DFT results

[DFT (PBE)] KLuAg8Sb4 [C2/m], at 4.5 GPa: a-axis length = 16.18 Å, unit-cell parameter b = 4.543 Å, unit cell dimension c = 8.375 Å, volumetric mass density = 8.740 g cm⁻³, nearest-neighbor distance averaged over all atoms = 2.849 Å, distance from potassium to the closest atom in its first coordination shell = 3.209 Å
[DFT (PBEsol)] Cs2MgH2F2 [I4/mmm], +3% uniaxial strain along [001]: a-axis length = 4.194 Å, unit cell dimension c = 15.06 Å, volumetric mass density = 4.139 g cm⁻³, nearest-neighbor distance averaged over all atoms = 2.292 Å, distance from magnesium to the closest atom in its first coordination shell = 1.967 Å, maximum first-shell Mg–neighbour separation r_max = 2.097 Å
[DFT-LDA] wurtzite BP [P6₃mc], at 5 GPa: a-axis length = 3.131 Å, unit cell dimension c = 5.199 Å, volumetric mass density = 3.143 g cm⁻³, nearest-neighbor distance averaged over all atoms = 1.923 Å, distance from phosphorus to the closest atom in its first coordination shell = 1.923 Å, maximum first-shell P–neighbour separation r_max = 1.944 Å [measured: BP (cubic, F-43m) at ambient pressure: density = 2.97 g/cm³ (theoretical density)]
[r2SCAN meta-GGA] ordered Sn₀.₁₂₅Si₀.₈₇₅ [Amm2], -1% biaxial strain in the (001) plane: a-axis length = 3.904 Å, unit-cell parameter b = 7.818 Å, unit cell dimension c = 11.25 Å, volumetric mass density = 3.049 g cm⁻³, nearest-neighbor distance averaged over all atoms = 2.372 Å, distance from tin to the closest atom in its first coordination shell = 2.499 Å
[DFT (PBE)] Cd₂Mg₂Se₃Te [P3m1], +1.2% biaxial strain in the (0001) plane: a-axis length = 4.458 Å, unit cell dimension c = 14.17 Å, volumetric mass density = 4.344 g cm⁻³, nearest-neighbor distance averaged over all atoms = 2.656 Å, distance from tellurium to the closest atom in its first coordination shell = 2.772 Å, maximum first-shell Te–neighbour separation r_max = 2.865 Å
[DFT (PBEsol)] Hg4Zn2Se3Te3 [Pm], +2% biaxial strain in the (100) plane: a-axis length = 7.394 Å, unit-cell parameter b = 4.444 Å, unit cell dimension c = 10.93 Å, volumetric mass density = 7.178 g cm⁻³, nearest-neighbor distance averaged over all atoms = 2.622 Å, distance from zinc to the closest atom in its first coordination shell = 2.477 Å
[DFT (PBE)] NaNdZr2O6 [Fm-3m]: a-axis length = 8.275 Å, volumetric mass density = 5.224 g cm⁻³, nearest-neighbor distance averaged over all atoms = 2.240 Å, distance from neodymium to the closest atom in its first coordination shell = 2.926 Å, maximum first-shell Nd–neighbour separation r_max = 2.926 Å
[PBE+D3(BJ)] TaWSe4 [C2/m], +3% biaxial strain in the (100) plane: a-axis length = 25.75 Å, unit-cell parameter b = 3.455 Å, unit cell dimension c = 5.986 Å, volumetric mass density = 8.727 g cm⁻³, nearest-neighbor distance averaged over all atoms = 2.571 Å, distance from tungsten to the closest atom in its first coordination shell = 2.564 Å [measured: unstrained W0.50Ta0.50Se2 (alloy, CdCl2 type, R-3m): density = 8.999 g/cm³ (powder, X-ray density)]
[DFT (PBEsol)] MgZn3O4 [Pmm2], at 10 GPa: a-axis length = 3.174 Å, unit-cell parameter b = 6.322 Å, unit cell dimension c = 4.434 Å, volumetric mass density = 5.308 g cm⁻³, nearest-neighbor distance averaged over all atoms = 1.929 Å
[DFT (PBEsol)] ordered PbS₀.₂₅Se₀.₇₅ [P4/mmm]: a-axis length = 4.278 Å, unit cell dimension c = 12.14 Å, volumetric mass density = 8.207 g cm⁻³, nearest-neighbor distance averaged over all atoms = 3.004 Å
[DFT (PBEsol)] ferroelectric NbLiO₃, +1% uniaxial strain along [11-20]: a-axis length = 5.137 Å, unit cell dimension c = 13.78 Å, volumetric mass density = 4.647 g cm⁻³, nearest-neighbor distance averaged over all atoms = 1.918 Å, distance from niobium to the closest atom in its first coordination shell = 1.880 Å, maximum first-shell Nb–neighbour separation r_max = 2.124 Å [measured: unstrained NbLiO3 (R3c): a = 5.148, c = 13.848 Å (powder XRD); unstrained NbLiO3 (ilmenite, R3c): density = 4.628 g/cm³ (single crystal)]
[DFT (PBEsol)] Au5Sn [R32]: a-axis length = 5.079 Å, unit cell dimension c = 14.39 Å, volumetric mass density = 17.10 g cm⁻³, nearest-neighbor distance averaged over all atoms = 2.895 Å [measured: a = 5.092, c = 14.333 Å (diffraction), density = 17.08 g/cm³ (ζ', hcp)]
[DFT (PBE)] VMoC2 [P4/mmm]: a-axis length = 3.026 Å, unit cell dimension c = 4.267 Å, volumetric mass density = 7.262 g cm⁻³, nearest-neighbor distance averaged over all atoms = 2.133 Å, distance from carbon to the closest atom in its first coordination shell = 2.133 Å, maximum first-shell C–neighbour separation r_max = 2.140 Å
[DFT (PBE)] GaIn₃Ag₃Au [Amm2], -1% biaxial strain in the (010) plane: a-axis length = 5.174 Å, unit-cell parameter b = 6.356 Å, unit cell dimension c = 9.923 Å, volumetric mass density = 9.512 g cm⁻³, nearest-neighbor distance averaged over all atoms = 2.914 Å, distance from gold to the closest atom in its first coordination shell = 2.929 Å
[rev-vdW-DF2] Ge₂InSbTe₅ [P3m1]: a-axis length = 4.242 Å, unit cell dimension c = 17.22 Å, volumetric mass density = 6.309 g cm⁻³, nearest-neighbor distance averaged over all atoms = 2.933 Å [measured: Ge2InSbTe5 (trigonal, P-3m1): density = 6.4356 g/cm³ (X-ray density from lattice parameters)]
[DFT (PBE)] TiSiO₄ [C2], at 12 GPa: a-axis length = 4.347 Å, unit-cell parameter b = 8.890 Å, unit cell dimension c = 7.863 Å, volumetric mass density = 3.068 g cm⁻³, nearest-neighbor distance averaged over all atoms = 1.660 Å, Ti-site bond length averaged over the 4 nearest neighbours = 1.799 Å
[rev-vdW-DF2] Mo₃WSe₂Te₆ [P3m1], +1.5% biaxial strain in the (0001) plane: a-axis length = 3.528 Å, unit cell dimension c = 27.40 Å, volumetric mass density = 7.843 g cm⁻³, nearest-neighbor distance averaged over all atoms = 2.684 Å, distance from molybdenum to the closest atom in its first coordination shell = 2.582 Å, maximum first-shell Mo–neighbour separation r_max = 2.740 Å
[DFT (PBE)] WTiN₂ [P4/mmm]: a-axis length = 3.047 Å, unit cell dimension c = 4.281 Å, volumetric mass density = 10.85 g cm⁻³, nearest-neighbor distance averaged over all atoms = 2.141 Å
[DFT (PBE)] Ni₃Pd₃FeMn [P4̄m2], +1% uniaxial strain along [110]: a-axis length = 3.750 Å, unit cell dimension c = 7.503 Å, volumetric mass density = 9.538 g cm⁻³, nearest-neighbor distance averaged over all atoms = 2.624 Å, distance from nickel to the closest atom in its first coordination shell = 2.614 Å, maximum first-shell Ni–neighbour separation r_max = 2.677 Å
[r2SCAN+D3(BJ)] PtSTe [P3m1], at 1 GPa: a-axis length = 3.819 Å, unit cell dimension c = 4.850 Å, volumetric mass density = 9.616 g cm⁻³, nearest-neighbor distance averaged over all atoms = 2.535 Å, distance from sulfur to the closest atom in its first coordination shell = 2.494 Å, maximum first-shell S–neighbour separation r_max = 2.494 Å
[PBE+U] VNO₅ [P4/n]: a-axis length = 5.599 Å, unit cell dimension c = 5.912 Å
[DFT-LDA] B4 ZnO: a-axis length = 3.187 Å, unit cell dimension c = 5.153 Å, volumetric mass density = 5.963 g cm⁻³, nearest-neighbor distance averaged over all atoms = 1.944 Å, distance from oxygen to the closest atom in its first coordination shell = 1.944 Å, maximum first-shell O–neighbour separation r_max = 1.950 Å [measured: a = 3.25, c = 5.19 Å (zincite), density = 5.61 g/cm³ (bulk)]
[DFT (PBE)] ZrHfSr₂O₆ [P4/mbm], +2.4% biaxial strain in the (001) plane: a-axis length = 5.936 Å, unit cell dimension c = 8.270 Å, volumetric mass density = 6.166 g cm⁻³, nearest-neighbor distance averaged over all atoms = 2.212 Å, distance from hafnium to the closest atom in its first coordination shell = 2.057 Å, maximum first-shell Hf–neighbour separation r_max = 2.129 Å
[DFT (PBE)] SnGeSi4N8 [Pm], +0.8% biaxial strain in the (001) plane: a-axis length = 7.949 Å, unit-cell parameter b = 3.060 Å, unit cell dimension c = 7.944 Å, volumetric mass density = 4.108 g cm⁻³, nearest-neighbor distance averaged over all atoms = 1.775 Å, distance from tin to the closest atom in its first coordination shell = 1.957 Å
[DFT (PBEsol)] CdMnSSe [R3m]: a-axis length = 3.777 Å, unit cell dimension c = 18.72 Å, volumetric mass density = 5.996 g cm⁻³, nearest-neighbor distance averaged over all atoms = 2.628 Å
[DFT (PBE)] rutile HfO₂, +1% biaxial strain in the (001) plane: a-axis length = 4.908 Å, unit cell dimension c = 3.205 Å, volumetric mass density = 9.054 g cm⁻³, nearest-neighbor distance averaged over all atoms = 2.097 Å, distance from oxygen to the closest atom in its first coordination shell = 2.097 Å, maximum first-shell O–neighbour separation r_max = 2.118 Å [measured: unstrained HfO2 (phase not stated): density = 10.2 g/cm³]
[rev-vdW-DF2] GeBi2As2I2 [R-3m]: a-axis length = 4.198 Å, unit cell dimension c = 41.64 Å, volumetric mass density = 7.009 g cm⁻³, nearest-neighbor distance averaged over all atoms = 2.988 Å
[DFT (PBE)] In₁₃Ni₉Er₄ [P6̄m2]: a-axis length = 11.83 Å, unit cell dimension c = 4.186 Å
[PBE+D3(BJ)] Nb₂TaSe₆ [C2/m], +1.5% biaxial strain in the (001) plane: a-axis length = 18.16 Å, unit-cell parameter b = 3.481 Å, unit cell dimension c = 6.068 Å, volumetric mass density = 7.276 g cm⁻³, nearest-neighbor distance averaged over all atoms = 2.580 Å, distance from niobium to the closest atom in its first coordination shell = 2.565 Å
[PBE+D3(BJ)] SiGeN2F2 [Cmmm], at 4.5 GPa: a-axis length = 5.806 Å, unit-cell parameter b = 7.130 Å, unit cell dimension c = 2.835 Å, volumetric mass density = 4.718 g cm⁻³, nearest-neighbor distance averaged over all atoms = 1.867 Å, maximum first-shell N–neighbour separation r_max = 1.810 Å
[DFT (PBEsol)] Al2InGaO6 [R3], -0.8% uniaxial strain along [11-20]: a-axis length = 5.023 Å, unit cell dimension c = 13.36 Å, volumetric mass density = 5.739 g cm⁻³, nearest-neighbor distance averaged over all atoms = 1.906 Å, distance from indium to the closest atom in its first coordination shell = 2.068 Å, maximum first-shell In–neighbour separation r_max = 2.296 Å
[DFT (PBE)] TlCuBa₂O₅ (Tl-1201), +1% biaxial strain in the (001) plane: a-axis length = 3.878 Å, unit cell dimension c = 9.696 Å, volumetric mass density = 7.089 g cm⁻³, nearest-neighbor distance averaged over all atoms = 2.248 Å, distance from barium to the closest atom in its first coordination shell = 2.729 Å, maximum first-shell Ba–neighbour separation r_max = 2.872 Å [measured: unstrained TlCuBa2O5 (P4/mmm): a = 3.847, c = 9.6 Å]